Calculated properties

Formula, Symmetry, Case, Functional, Remark, Result, measured
trigonal HfSnS2Se2, "P3m1, trigonal", -, PBE+D3(BJ), -, elastic modulus C33 36.45 GPa; elastic modulus C44 8.81 GPa; Poisson's ratio (Voigt–Reuss–Hill average) 0.242, -
monoclinic AlGa5In2N8, "Cm, monoclinic", "under biaxial strain of +4.5% in the (100) plane, other dimensions fixed", GFN1-xTB (tight binding), -, energy difference ΔE with respect to the unstrained lattice 34.03 meV per atom; mean in-plane stress σ∥ (positive = tensile) 7.949 GPa, -
orthorhombic Ni2Pt4Ge3, "Amm2, orthorhombic", -1% strain applied along the [001] axis, GGA-PBEsol, -, distance from Ge to its farthest first-shell neighbor 2.705 Å; avg. transverse strain εT 0.548 %, -
cubic AlOsBa2S6, "Fm-3m, cubic", -, TPSS, -, theoretical energy gap 0.0 eV, -
HfNBr, -, "2D slab, ε_biax = +3% in plane", GGA-PBEsol, -, mean nearest-neighbour distance 2.341 Å; geometric thickness (center to center of the outermost atoms) 5.700 Å; d_min(N–first shell) 2.141 Å; distance from N to its farthest first-shell neighbor 2.173 Å, -
hexagonal Ag2Ba2PAs, "P-6m2, hexagonal", -, PW91, doubtful: the gap is so narrow that the bands may be crossed or inverted, theoretical energy gap 0.1 eV, -
InGa3Al2P6, P3m1, -, r²SCAN, -, average electron effective mass 0.20 m_e, -
inverse Heusler AlCoMn2, -, "under biaxial strain of +2.4% in the (001) plane, other dimensions fixed", PBE0, doubtful, net spin moment 0.5 μB per atom, "unstrained AlCoMn2 (F-43m): saturation moment per atom 0.4825 μB (polycrystal, spontaneous magnetisation from isotherms at 2 K up to 10 T)"
W7Mo, P-4m2, -1% uniaxial strain along [110], PET-MAD-S 1.6 (machine-learned potential), -, average volume per atom 16 Å3/atom, -
PtPdSi, F-43m, +1.5% biaxial strain in the (001) plane, PET-MAD-S 1.6 (machine-learned potential), -, average volume per atom 16 Å3/atom, -
orthorhombic Cr2FeO5, "Amm2, orthorhombic", -, PBE+U, -, cell parameter a 9.884 Å; unit cell dimension b 3.777 Å; length of lattice vector c 9.826 Å, -
tetragonal MoWO6, "P4mm, tetragonal", +1.6% strain applied along the [100] axis, MACE-MPA-0 (machine-learned potential), -, lowest optical-branch frequency at the BZ center (negative for an imaginary mode) -139.2 cm-1, -
tetragonal NiCo2Fe3, "P4/mmm, tetragonal", -3.6% isotropic strain within the (001) plane, GGA-PBEsol, -, net spin moment 2.0 μB per atom, -
monoclinic IrTiO4, "P2_1/c, monoclinic", -1% strain applied along the [001] axis, GGA-PBE, -, average volume per atom 11 Å3/atom, -
rhombohedral RuTiO3, "R3c, rhombohedral", -1% strain applied along the [0001] axis, GGA-PBEsol, -, "energy difference ΔE with respect to the unstrained lattice 0.540 meV per atom; uniaxial stress (+ tensile, − compressive) -1.622 GPa", -
orthorhombic Ir2Mn5Mg, "Amm2, orthorhombic", -, MACE-MPA-0 (machine-learned potential), -, average volume per atom 13 Å3/atom, -